With optPBE-vdW, we obtain for TiS2 in P63mc an E_f of -1.5 eV per atom. When TiS2 (P-3m1) is measured, the formation enthalpy is -407 kJ/mol (powder, thermochemical tables of Kubaschewski et al.). Calculations on vanadium aluminum boride (V2Al2B) in Amm2 with DFT-PBEsol yield an E_f of -0.1 eV per atom. Calculations on Mg2 Pb3 S4 Se1 in R-3m with DFT-PBEsol yield an E_f of -0.9 eV per atom. Calculations on Ca2RhZn3 intermetallic in P63/mmc with DFT (LDA) (remark: doubtful: it includes the strain energy of another functional's geometry) yield an E_f of -0.4 eV per atom. Calculations on KAg2VO4 in I-42m with DFT-PBEsol yield an E_f of -1.5 eV per atom. Calculations on Al3 As1 B2 P4 in Cm with r2SCAN+D3(BJ) yield an E_f of -0.4 eV per atom. Calculations on InSbS4 in P2/m with r2SCAN+rVV10 yield an E_f of -0.5 eV per atom. With DFT-PBEsol, we obtain for GaAlAs2 in P-3m1 an E_f of -0.1 eV per atom.